Simulation summary

Zn2SeTe [Pmc21] by PET-OMat-S (machine-learned potential) => volume 26.5 Å³ per atom
α-V2O5 by MACE-MPA-0+D3(BJ) (machine-learned potential) => volume 13.1 Å³ per atom [expt.: volume = 12.65 Å³/atom (diffraction)]
NiLaC2 [Amm2] by r²SCAN => volume 13.9 Å³ per atom
ordered Si0.5Ge0.5 [Imm2] by HSE => volume 21.4 Å³ per atom
AgNaY2Sr2Se6 [Amm2] by MACE-MPA-0 (machine-learned potential) => volume 26.7 Å³ per atom
GeSbTe3 [R3m], -1.6% uniaxial strain along [1-100] by optB88-vdW => volume 31.0 Å³ per atom
Mg2SiTe4 [I-42m] by SevenNet-0 (machine-learned potential) (remark: doubtful: it relaxed to a cell whose proportions differ from the given one's by over 8%) => volume 34.2 Å³ per atom
Cu2SrO3 [Pmmn] by MACE-MPA-0 (machine-learned potential) => volume 13.7 Å³ per atom
BiAuOS [Cmme] by OFR2 => volume 18.1 Å³ per atom
AlTlZnSe3Te [P1] by DFT-LDA => volume 25.9 Å³ per atom
AgAuTiMg [F-43m] by EAM (force field) => volume 18.4 Å³ per atom
Ag2CdZn3AlGaS8 [P1] by MACE-MPA-0 (machine-learned potential) => volume 21.9 Å³ per atom
Sc4SbS4 [I4/m] by SevenNet-0 (machine-learned potential) => volume 21.6 Å³ per atom
ordered Mg0.25Zn0.75S0.5Te0.5 [C2], -1.6% uniaxial strain along [100] by PET-OMat-S (machine-learned potential) => volume 25.2 Å³ per atom
AuSrBaSb [F-43m] by PET-OMAD-S (machine-learned potential) => volume 31.4 Å³ per atom
ordered GeS0.25Se0.5Te0.25 [R3m] by r²SCAN => volume 24.2 Å³ per atom
SnZnNa2SeS3 [Cm] by PET-OMAD-S (machine-learned potential) => volume 25.4 Å³ per atom
SnNa2MgS4 [I-4] by vdW-DF3-opt2 (remark: doubtful: it relaxed to a cell whose proportions differ from the given one's by over 8%) => volume 25.3 Å³ per atom
LuAl2Si2 [P-3m1], -1.6% biaxial strain in the (0001) plane by GGA-PBEsol => volume 18.5 Å³ per atom
VTiCSi [P-3m1] by GGA-PBEsol => volume 11.8 Å³ per atom
In3Al2PSb4 [R3m], +1% biaxial strain in the (0001) plane by GGA-PBEsol => volume 30.9 Å³ per atom
CaLa2CSn [P4/mmm] by HISS => volume 27.5 Å³ per atom
InCdAlO4 [R3m] by GGA-PBEsol => volume 12.2 Å³ per atom
SiTeS [Ima2] by DFT-LDA => volume 27.7 Å³ per atom